ZnTe6O13 (R-3): calculated and measured properties

Volume
- experiment: 14.03 Å³/atom (86 K, diffraction)
- calculated, r2SCAN: 14.37 Å³/atom